compound  symmetry  system  method  remark  result  measured
TaTcIrAl  P4/nmm  -  PBEsol  -  energy relative to the ordered F-43m structure 14.66 meV per atom  -
Hf4CO  I41md  -  SevenNet-0 (machine-learned potential)  without LO-TO splitting  maximum zone-center phonon frequency (no LO-TO splitting) 513 cm⁻¹  -
MnN2Se2  C2/m  collinear up-up-down state  rMS-RPBEl  -  average DOS within approximately ±0.4 eV of the Fermi level 0.298 states/eV per atom; spin polarization near E_F -6.60 %; largest single-site spin moment (m_max) 3.002 Bohr magnetons  -
AuNiSn  P-62m  (11-20) biaxial strain, ε = +1.6%  PBEsol  -  computed band gap 0.0 eV  -
Ta2NbMo5  I4/mmm  -  WC  doubtful: it includes the strain energy of another functional's geometry  formation energy -0.1 eV per atom  -
LiCa2AgCl6  R3  +2% biaxial strain in the (0001) plane  HSE06  -  strain perpendicular to the (0001) plane -2.059 %  -
CsNaMg2P2  P4mm  -  PBEsol  -  computed band gap 1.2 eV  -
Ir3AlB  R-3m  -  MACE-MPA-0 (machine-learned potential)  -  formation energy -0.4 eV per atom  -
Cu2AsCl  P3m1  external pressure of 4.5 GPa  PBEsol+D3(BJ)  -  cell volume per atom 15 Å³/atom  -
BaMgAg2Au3  C2  -  LDA  doubtful: it includes the strain energy of another functional's geometry  formation energy -0.4 eV per atom  -
TaPt6Ge  P4/mmm  -  PBEsol  -  bulk elastic modulus 250 GPa  -
ordered Zr0.75Ti0.25O2  I-42m  (001) in-plane biaxial strain of +1.6%, no out-of-plane cell relaxation  HLE17  -  conduction-band effective mass 3.24 mₑ  -
Cs2LiBiCl6  Fm-3m  with the lattice vectors of Cs2LiInCl6  r2SCAN  -  Poisson's ratio (Voigt–Reuss–Hill average) 0.290; polycrystalline longitudinal sound velocity 3.732 km/s; transverse acoustic velocity v_T in polycrystalline form 2.030 km/s; Debye temperature from elastic constants 223.2 K  -
SrRh6Sn3As  P-6m2  +2.25% shear strain between [11-20] and [1-100]  r2SCAN  -  mean NN distance 2.613 Å; minimum distance from As to its nearest neighbors 2.471 Å; largest As–ligand distance in the first coordination shell 2.573 Å  -
CuAlSiTe4  I-4  -  r2SCAN  -  conduction-band effective mass 0.53 mₑ  -
Fe2Ga2Se5  P-3m1  -  r²SCAN+rVV10  not the ground state  cell volume per atom 22 Å³/atom  -
CsCrTe2  R3m  external pressure of 1 GPa  SCAN  -  cell volume per atom 32 Å³/atom  -
Cd5ZnSSe5  P3m1  -2% biaxial strain in the (0001) plane  evGW@r²SCAN  -  computed band gap 1.7 eV  -
Mo5CrN6  C2/m  -  r2SCAN  -  cell volume per atom 10 Å³/atom  -
ZnYGaSe2Te2  C2  -  LDA  doubtful: it includes the strain energy of another functional's geometry  formation energy -0.8 eV per atom  -
AgNCO  P21/m  external pressure of 4.5 GPa  HSE06+D3  -  cell volume per atom 13 Å³/atom  AgNCO (P21/m) at ambient pressure: volume 14.89 Å³/atom (diffraction)
CaAg2GeO4  I222  -  r2SCAN  -  cell volume per atom 14 Å³/atom  -
URh2Si2  Fmmm  (110) biaxial strain, ε = +2.25%  SevenNet-l3i5 (machine-learned potential)  -  E_strain 14.35 meV per atom; mean in-plane normal stress in the tension-positive convention 6.027 GPa  -
AgHgSI  Pmma  (001) biaxial strain, ε = +2.4%  PET-OMat-S (machine-learned potential)  -  E_strain 2.944 meV per atom; mean in-plane normal stress in the tension-positive convention 0.641 GPa  -